First-principles data

double perovskite Cs2AgInF6 (No. 225); r2SCAN; volume 18.4 Å³ per atom
rhombohedral NaNbO3 (No. 161); PBE; volume 12.3 Å³ per atom; vs experiment: volume = 11.93 Å³/atom (84 K, diffraction)
clausthalite (PbSe); LDA; volume 27.5 Å³ per atom; vs experiment: volume = 28.45 Å³/atom (120 K, diffraction)
Pd; r2SCAN; volume 15.0 Å³ per atom; vs experiment: volume = 14.75 Å³/atom (diffraction)
HfSi4C5 (No. 119); PET-MAD-S 1.6+D3(BJ) (machine-learned potential); volume 11.2 Å³ per atom
ordered Cd0.75Mg0.25S0.75Se0.25 (No. 160); r2SCAN; volume 25.5 Å³ per atom
CuZn2GaSe4 (No. 160); LDA; volume 21.8 Å³ per atom
PtCu2Co2 (No. 160); PBE; volume 12.6 Å³ per atom
ordered Sr0.5Ca0.5Zr0.5Ti0.5O3 (No. 82), +1% [100] uniaxial strain; PET-MAD-S 1.6+D3(BJ) (machine-learned potential); volume 12.4 Å³ per atom
ordered VSe0.5S0.5 (No. 59); PBEsol; volume 14.1 Å³ per atom
Ca3Ti2VO9 (No. 63); PBE+U; volume 11.8 Å³ per atom
ScInO3 (No. 155); MACE-MPA-0 (machine-learned potential); volume 12.6 Å³ per atom
ordered Ta0.25Nb0.75C (No. 25); PET-MAD-S 1.6 (machine-learned potential); volume 11.6 Å³ per atom
Fe2Ni3 (No. 166), +1.5% (0001) biaxial strain; PBEsol; volume 10.9 Å³ per atom
ordered In0.5Ga0.5 (No. 221); PBE; volume 23.7 Å³ per atom
Pb2RuNbO6 (No. 127); PBE; volume 13.2 Å³ per atom